We ran HSE06+D3 on a 2D form of Mg3H4Si2O9 (P31m) (1-layer) and found that its theoretical bandgap energy is 4.83 eV.

When W4Ru3Ir (Fmm2) is calculated with r2SCAN, the crystal density is 17.22 g/cm3, the mean NN distance is 2.698 angstrom, the lattice parameter a is 5.606 angstrom, the b is 8.881 angstrom, the c is 9.533 angstrom and the average distance between Ir and its 12 nearest neighbours is 2.762 angstrom.

We ran HSE06 on Cd on the Si site in β-Y2Si2O7 (C2/m) (1/6 substitution) and found that its theoretical widest band gap in the vicinity of the Fermi level is 3.285 eV, its theoretical gap between the highest occupied and lowest unoccupied levels is 2.134 eV, its net spin magnetic moment per cell is 2 Bohr magnetons and its largest atomic spin magnetic moment is 0.839 Bohr magnetons.

We ran HSE06 on the (110) surface plane of V2Rh3 (Immm) (6.5 Å slab) and found that its WF is 4.87 eV.

We ran PBEsol on Nb3Ir5 (Amm2) and found that its volume is 15.1 Å³/atom.

We ran r2SCAN on Li on the Mg site in ordered Rb0.5Na0.5MgBi (P4mm) (1/8 substitution) and found that its ΔE_sub is 0.28 eV.

When Nb5Ru6Pt (Immm) is calculated with PET-OMAD-S (machine-learned potential), the volume is 15.3 Å³/atom.

We ran MGGAC on the (100) surface of CaZrP (P4/nmm) (10.3 Å film) and found that its density of states N(E) averaged over approximately E_F ± 0.2 eV is 0.532 states/eV per atom.

We ran PBEsol on a (010) thin film of Hf3Pd2NiGaAl2 (t_film ≈ 12 Å, surface ∥ parent {10-10}_hex, Cu replacing the outermost Pd) and found that its WF is 4.02 eV.

We ran MACE-MPA-0 (machine-learned potential) on a neutral Re-site vacancy in double perovskite Ba2ZnReO6 (40-atom cell, chemical potentials of the pure elements) and found that its E_form is 6.55 eV.

When the (010) surface plane of Ti3V2C5 (C2/m) (4.2 Å slab) is calculated with r2SCAN+rVV10, the density of states N(E) averaged over approximately E_F ± 0.2 eV is 0.444 states/eV per atom.

We ran r2SCAN on the (100) surface of ZnIn5Ga4 (C2/m) (8.4 Å film) (remark: doubtful) and found that its film thickness t from the outermost nuclear positions is 6.767 angstrom.

We ran r2SCAN on the (001) surface plane of TaRh (P2/m) (11.3 Å slab) and found that its surface energy per unit area is 2.34 J m⁻².

We ran r2SCAN on Cl on the Se site in ordered ScSe0.8S0.2 (I4/m) (1/12 substitution) and found that its density of states N(E) averaged over approximately E_F ± 0.4 eV is 0.520 states/eV per atom.

When a (10-11) film of Cr2Rh2C (about 9 Å thick (on the ordered crystal's own axes), with Mo for the outermost Cr) is calculated with r2SCAN-L, the density of states N(E) averaged over approximately E_F ± 0.2 eV is 1.008 states/eV per atom.

We ran PBEsol on TiRh2Co (C2/m) and found that its longitudinal wave velocity of the polycrystalline aggregate is 6.445 km s⁻¹, its S-wave velocity of the polycrystalline material is 3.565 km s⁻¹ and its Θ_D (elastic) is 504.8 K.

We ran PBEsol on the (10-10) surface plane of BaCa6 (R-3) (9.5 Å slab) and found that its WF is 2.70 eV.

We ran HSE12s on the (010) surface of Sr2Zn3O5 (Immm) (6.3 Å film) and found that its theoretical lowest direct band-gap energy E_dir is 2.880 eV.

When Al on the Si site (next to 2 Nb, 9 Si and 3 W) in Nb2WSi6 (C222) (Al doping level: 16.7%) is calculated with r2SCAN, the lattice parameter a is 4.757 angstrom, the b is 8.284 angstrom, the c is 6.586 angstrom, the average bond length at the dopant site (14 nearest neighbors) is 2.842 angstrom and the per-atom volume change ΔV/V_0 is 2.088 %.

We ran HSE06 on O substituting for F in PdNF (P-1) (1 in 12) (remark: doubtful: it includes the strain energy of another functional's geometry) and found that its ΔE_sub is 2.29 eV.

We ran PBEsol on Rb2Li4Ac2BiSb3 (Cm) and found that its volume is 31.4 Å³/atom.

When Ru on the Nb site (next to 2 Au and 12 Nb) in Nb3Au2 (I4/mmm) (1/15 substitution) is calculated with HSE06, the ΔE_sub is 0.05 eV.

When naquite (FeSi) is calculated with r2SCAN50, the theoretical widest band gap in the vicinity of the Fermi level is 5.001 eV and the theoretical gap between the highest occupied and lowest unoccupied levels is 5.001 eV. Measurements on FeSi (P213) find a band gap of 0.06 eV (electrical transport).

We ran r2SCAN on TiCoPtAl (I-4m2) (remark: doubtful: the average over energy may be far from the value at the Fermi level itself, and can even change the other way) and found that its density of states N(E) averaged over approximately E_F ± 0.4 eV is 0.510 states/eV per atom.